DFT results

1. stibnite Sb2S3 (Pnma), Mn at the Sb position (MnSb) (5-fold site), 1 of 16 replaced: r²SCAN+D3(BJ) total spin magnetic moment of the cell 4 Bohr magnetons, max. atomic spin moment ms 3.732 Bohr magnetons
2. tetragonal BaCaTe4 (100) (P4/nbm), d_slab = 6.9 Å: HSE06 hybrid DFT avg. NN distance rNN 2.962 Å, separation of the film's two opposite outermost atomic planes 5.739 Å, shortest nearest-neighbor distance 2.777 Å
3. tetragonal PrMn2Ge2 (I4/mmm): MS-PBEl D(E) averaged from about 0.2 eV below to about 0.2 eV above EF 0.767 states/eV per atom, near-EF spin polarization -6.94 %, max. atomic spin moment ms 2.240 Bohr magnetons; vs experimental value: ordered moment 2.8 μB (for Mn, 2 K, neutron diffraction)
4. ilmenite-type NiTiO3, Rh at the Ni position (RhNi), 1 of 8 replaced: DFT (PBEsol) (remark: not the ground state) total spin magnetic moment of the cell 13 Bohr magnetons, max. atomic spin moment ms 1.459 Bohr magnetons
5. GdNdO2 (R-3m): DFT (PBEsol) max. atomic spin moment ms 6.747 Bohr magnetons
6. monoclinic AuGaS2 (010) (Cc), d_slab = 16.8 Å: HSE06 hybrid DFT specific surface energy 0.27 J m⁻²
7. hexagonal TiCrIr6 (P-6m2): HSE06 hybrid DFT (remark: doubtful: a missing or small moment may come from starting with too little spin, or none) D(E) averaged from about 0.4 eV below to about 0.4 eV above EF 0.401 states/eV per atom
8. hexagonal Nb2IrCo3 (10-10) (P6_3/mmc), d_slab = 4.1 Å: r2SCAN meta-GGA D(E) averaged from about 0.2 eV below to about 0.2 eV above EF 1.363 states/eV per atom
9. Ca3InN3 (Cmcm), (001) surface, 10.0 Å film: HISS calculated Eg 1.54 eV
10. L12 Au3Cu, Sc at the Au position (ScAu), 1 of 24 replaced: DFT (PBEsol) D(E) averaged from about 0.4 eV below to about 0.4 eV above EF 0.332 states/eV per atom
11. SrYAuSe3 (P21/m): r2SCAN meta-GGA atomic volume 26.2 Å³/atom
12. tetragonal NpNi2Si2 (I4/mmm), Pb at the Si position (PbSi), 1 of 16 replaced: DFT-LDA (remark: doubtful: it includes the strain energy of another functional's geometry) substitution energy E_sub 2.59 eV
13. tetragonal SrGa6 (P4/mmm), neutral B in an interstitial position (B_i), supercell of 28 atoms, under gallium-rich conditions: PET-OMat-S (machine-learned potential) E_f 2.80 eV
14. tetragonal YGeS (101) (P4/nmm), d_slab = 13.7 Å: DFT (PBEsol) specific surface energy 0.95 J m⁻²
15. Y4AlGa3O12 (P-1): DFT (PBEsol) formation energy referenced to the Pnma phases of YGaO3 and YAlO3 4.050 meV/atom
16. cubic In3P2O8 (I-43d), Si at the P position (SiP), 1 of 8 replaced: DFT (PBEsol) total spin magnetic moment of the cell 0.999 Bohr magnetons, max. atomic spin moment ms 0.037 Bohr magnetons